According to DFT-PBEsol, ScTaO4 [No. 115] has a hole effective mass mh* harmonically averaged over directions of 1.201 m0.
According to SCAN, BeCd2HgTe4 [Pm] (remark: doubtful: it includes the strain energy of another functional's geometry) has a ΔHf of -0.35 eV/atom.
Measurements on PdFe3 (Pm-3m) find a volume of 13.91 Å³/atom (diffraction). At the MACE-MPA-0 (machine-learned potential) level, PdFe3 [C2/m] (remark: not the ground state) shows a mean atomic volume of 13.2 Å³/atom.
At the DFT-PBEsol level, Hf4Al2CN [No. 164] (under biaxial strain of +1.5% in the (0001) plane) shows a mean atomic volume of 16.1 Å³/atom.
According to PET-OMat-S (machine-learned potential), Au3Ag2In2Bi3 [No. 12] has a mean atomic volume of 25.2 Å³/atom.
At the DFT-r2SCAN level, Ge5Si3 [Pmm2] (+1.5% uniaxial strain along [100]) shows a unit-cell edge length a of 4.004 angstrom, a unit-cell parameter b of 7.890 angstrom, a c of 5.538 angstrom, a ρ of 4.247 g/cm3, a ⟨dNN⟩ of 2.408 angstrom and a minimum distance from Ge to its nearest neighbors of 2.398 angstrom.
At the DFT-PBEsol level, AlNbO4 [No. 14] shows a unit-cell edge length a of 4.811 angstrom, a unit-cell parameter b of 4.863 angstrom, a c of 4.817 angstrom, a ρ of 5.421 g/cm3, a ⟨dNN⟩ of 1.916 angstrom and a conventional unit cell angle β of 91.78 degrees.
Measurements on Al2La (Fd-3m) find a formation enthalpy of -150.62 kJ/mol, or -0.52037 eV/atom (298 K). At the PET-OMAD-S (machine-learned potential) level, cubic Laves phase Al2La [No. 227] shows a ΔHf of -0.45 eV/atom.